Simulation summary

formula, space group, case, theory, remark, highest zone-center phonon [cm-1], measured
cubic potassium gold oxide K₃AuO, Pm3̄m, -, PBEsol, without LO-TO splitting, 241, -
TiTaCo6, P-6m2, -, EAM (force field), without LO-TO splitting, 330, -
cubic Li3Bi, Fm-3m, -, PET-OMAD-S (machine-learned potential), without LO-TO splitting, 321, -
half-Heusler YNiSb, -, "(001) biaxial strain, ε = +3.6%", PBEsol, without LO-TO splitting, 204, -
hexagonal intermetallic Ru₂PtNi, P6̄m2, -, PET-OMAD-S (machine-learned potential), without LO-TO splitting, 262, -
Ni3Hf2S2, R-3m, -, PBEsol, without LO-TO splitting, 347, -
IrPtNiAl3, P4mm, -, PET-OMat-S (machine-learned potential), without LO-TO splitting, 377, -
rhombohedral ordered Cd₀.₅Zn₀.₅Se₀.₅Te₀.₅, R3m, -, PBEsol, without LO-TO splitting, 184, -
rock-salt NaCl, Fm3̄m, -, r²SCAN, without LO-TO splitting, 182, "NaCl (Fm-3m): highest zone-centre phonon 164 cm⁻¹ (film, far-infrared transmission)"
hexagonal magnesium molybdenum nitride MgMoN₂, P6₃/mmc, "(0001) biaxial strain, ε = +2%", PBEsol, without LO-TO splitting, 757, -
cooperite (PtS), -, at p = 2.5 GPa, PET-OMAD-S (machine-learned potential), without LO-TO splitting, 473, -
rutile MgF2, P42/mnm, -2% uniaxial strain along [001], PBEsol, without LO-TO splitting, 506, unstrained MgF2 (P42/mnm): highest zone-centre phonon 515 cm⁻¹ (polarized Raman scattering at room temperature)
PtAu, R-3m, -, r²SCAN, without LO-TO splitting, 165, -
α-MgH2, P42/mnm, -, LDA, without LO-TO splitting, 1504, -
cubic titanium aluminum boride Ti₃AlB, Pm3̄m, -, PET-OMAD-S (machine-learned potential), without LO-TO splitting, 700, -
fluorite-type LuH₂, Fm3̄m, -, PET-OMAD-S (machine-learned potential), without LO-TO splitting, 1192, "highest zone-centre phonon 1200 cm⁻¹ (powder, Raman spectroscopy)"
HfSiC2, P-4m2, -, AM05, without LO-TO splitting, 749, -
ringwoodite (Mg₂SiO₄), -, at p = 2.5 GPa, PBEsol, without LO-TO splitting, 822, Mg2SiO4 (Fd-3m) at ambient pressure: highest zone-centre phonon 834 cm⁻¹ (Raman)
cubic lithium copper germanide LiCu₂Ge, Fm3̄m, -, PBEsol, without LO-TO splitting, 411, -
Pt2Si, I4/mmm, +1.12% shear strain between [100] and [001], r²SCAN, without LO-TO splitting, 337, -
B2 MgPd, -, -, PBEsol, without LO-TO splitting, 250, -
ZrTaSi, Ima2, -, MACE-MPA-0 (machine-learned potential), without LO-TO splitting, 290, -
rutile SnO₂, -, [001] axis strained uniaxially by +1%, PET-MAD-S 1.6 (machine-learned potential), without LO-TO splitting, 758, unstrained SnO2 (P42/mnm): highest zone-centre phonon 781 cm⁻¹ (Raman)
tetragonal PbTiO₃, -, -, PBEsol, without LO-TO splitting, 675, "highest zone-centre phonon 626.8 cm⁻¹ (tetragonal perovskite, ceramic, 300 K, unpolarised Raman)"
β-brass (CuZn), Pm-3m, -, PBE, without LO-TO splitting, 195, -
cubic perovskite LiBaF₃, -, at p = 6 GPa, PBEsol, without LO-TO splitting, 455, -
trigonal ordered Mg₀.₅Zn₀.₅Se, P3m1, -, PET-OMAD-S (machine-learned potential), without LO-TO splitting, 288, -
A15 Ta3Si, Pm-3n, -, PBEsol, without LO-TO splitting, 264, -
TiHfCP, P4/mmm, -, SevenNet-0 (machine-learned potential), without LO-TO splitting, 446, -
tetragonal ordered Ga₀.₅Al₀.₅N, P4/mmm, -, r²SCAN, without LO-TO splitting, 675, -
matlockite-type PbFBr, -, -, PBEsol, without LO-TO splitting, 262, -
δ-Al3Ni2, P-3m1, -, PBEsol, without LO-TO splitting, 380, -